Simulation summary

Ta4Sb2AsP (space group P-3m1), on the lattice of Hf4Sb2AsP / PBEsol / compression modulus: 101 GPa
Y3LuSc2O9 (space group P3m1) / HSE06 / computed minimum direct energy gap: 5.614 eV
As1 F1 Sr1 (space group Cmcm, no. 63) / PBEsol+D3(BJ) (remark: doubtful: the k-mesh, or the interpolation on it, may be too coarse) / density of states N(E) averaged over approximately EF ± 0.2 eV: 0.136 states/eV per atom
Ni1 O4 Zn2 (space group Imma, no. 74), -1.5% (010) biaxial strain / r²SCAN / computed band gap: 0.00 eV
plutonium(III) oxysulfide (space group P-3m1, no. 164), uniaxial strain ε = +1.6% along [0001] / HSE06 / mean atomic volume: 18.3 Å³ per atom [measured: unstrained Pu2O2S (P-3m1): volume 18.13 Å³/atom (diffraction)]
Mg4SSe2Te (space group Fmm2) / LDA / computed band gap: 2.47 eV
Ba1 O9 Sc4 Sr2 (space group R-3m, no. 166) / PBEsol / mh* (harmonic average over directions): 1.258 mₑ / GH: 59.82 GPa / Young's modulus E in the Hill approximation: 155.3 GPa / elastic stiffness c11: 232.4 GPa / elastic stiffness c12: 80.86 GPa
La4PdO7 (space group C2/m), -0.5% uniaxial strain along [001] / PBEsol / strain energy: 0.158 meV/atom / uniaxial stress (+ tensile, − compressive): -0.603 GPa